DFT results

Within r2SCAN meta-GGA, Pb3CdZr5 in P63/mcm is found to have a shear modulus μ of 56 GPa and a Young's modulus of 143 GPa.
A (010)-oriented surface of Zr2S in Pnnm was studied in DFT (PBEsol), where its γ_surf equals 1.61 J/m².
Within r2SCAN meta-GGA, Ga2AlN3 in Imm2 is found to have a mean atomic volume of 11.1 Å³ per atom.
Within r2SCAN meta-GGA, NaCl-type scandium monoarsenide is found to have a shear modulus μ of 61.3 GPa and a Young's modulus of 151 GPa.
Within r2SCAN meta-GGA, Ta3Li2N5 in C2/m is found to have a net magnetization of 0.00 μB/atom.
Within r2SCAN meta-GGA, Th3YAs4 in Pm-3m is found to have a net magnetization of 0.00 μB/atom.
Within r2SCAN+rVV10, a (11-2)-oriented surface of α-BaZrP2O8 is found to have an ionization potential of 7.24 eV.
CaCd2As2 in P-3m1 was studied in AFQMC on the volume (against r2SCAN+rVV10), where its relative AFQMC correction to the equilibrium volume equals 1.0 %.
thortveitite-type dizinc pyrophosphate was studied in r2SCAN meta-GGA, where its mean atomic volume equals 10.8 Å³ per atom. As measured, Zn2P2O7 (C2/c) has a volume of 10.96 Å³/atom (diffraction).
5H-VBaO3 was studied in r2SCAN meta-GGA, where its mean atomic volume equals 12.8 Å³ per atom.
Within HSE06 hybrid DFT, PbRuF6 in P-1 is found to have a calculated E_g (direct) of 2.30 eV.
Within r2SCAN meta-GGA, CoSc5 in C2/m is found to have a shear modulus μ of 38 GPa and a Young's modulus of 95 GPa.
Within r2SCAN meta-GGA, the (10-11) surface of TmMn6Sn6 in P6/mmm is found to have a γ_surf of 0.94 J/m².
AgLi4F5 in R-3m was studied in r2SCAN, at 300 K with vibrations, where its mean atomic volume at T = 300 K (r²SCAN, lattice vibrations included) equals 9.50 Å³ per atom.
manganese(IV) selenite in P21/c was studied in r2SCAN+U, where its largest atom-resolved magnetic moment equals 2.62 μB, its net magnetization equals 0.28 T and its energy of the lowest non-ferromagnetic order relative to the ferromagnetic state equals 3 meV per magnetic atom.
Within r2SCAN meta-GGA, a (113)-oriented surface of Pt5HoSi in P4/mmm is found to have a γ_surf of 1.88 J/m².
Within r2SCAN meta-GGA, Ca4YO(BO3)3 in Cm is found to have a K_0 of 109 GPa.
HfV2H4 in I41/a was studied in r2SCAN meta-GGA, where its shear modulus μ equals 75 GPa and its Young's modulus equals 198 GPa.
Within r2SCAN meta-GGA, Mn2ZnGa in P4/mmm is found to have a relative change in magnetic moments Δm/m at ΔV/V = +1% of 0.68 %.
Within r2SCAN meta-GGA, a (110)-oriented surface of gallium(II) oxide in Imm2 is found to have an ionization potential of 5.82 eV.
Within r2SCAN meta-GGA, the (014) surface of YTaN2 in Pnma is found to have a vacuum work function of 3.48 eV.
Within GW (G0W0@r2SCAN), difluorophosphoric anhydride in Cmcm is found to have a calculated bandgap of 10.87 eV.
A (10-10)-oriented surface of lithium hexafluoroplumbate(IV) in P-31m was studied in r2SCAN meta-GGA, where its ionization potential equals 9.38 eV.
Within PBEsol+DMFT at 600 K with U = 4.1 eV, Mo2MgO4 in Fd-3m (u: 4.1, double counting: following, bands: pbesol, kelvin: 600) is found to have a smaller of the magnetic-ion shares of the valence and conduction band edge states in DMFT, taken as 0 when no gap exists or a wide band sets it of 85 %.
A (102)-oriented surface of PtFe4 in I4/mmm was studied in r2SCAN meta-GGA, where its vacuum work function equals 4.17 eV.
Within the RPA on formation and cohesion (on r2SCAN's orbitals), MgTi2B6 in P6/mmm is found to have an E_coh (RPA) of 5.65 eV/atom.
HgNa2Te2 in Ibam was studied in r2SCAN+rVV10, where its net magnetization equals 0.00 μB/atom.
tristrontium aluminate in P21/c was studied in HSE06 hybrid DFT, where its calculated bandgap equals 4.66 eV. In experiments on Sr3Al2O6 (Pa-3), the band gap is 6.3 eV.
Within r2SCAN+U, MnNaSi2O6 in C2/c is found to have a largest atom-resolved magnetic moment of 3.34 μB, a net magnetization of 0.44 T and an energy of the lowest non-ferromagnetic order relative to the ferromagnetic state of 2 meV per magnetic atom.
A (211)-oriented surface of Fe4HfAs2 in P42/mnm was studied in r2SCAN meta-GGA, where its γ_surf equals 1.15 J/m².
Fe2Sr2Si2C in C2/m was studied in r2SCAN meta-GGA, where its shear modulus μ equals 43 GPa and its Young's modulus equals 101 GPa.
A (110)-oriented surface of Ru2Mg3 in P4132 was studied in r2SCAN meta-GGA, where its γ_surf equals 1.40 J/m².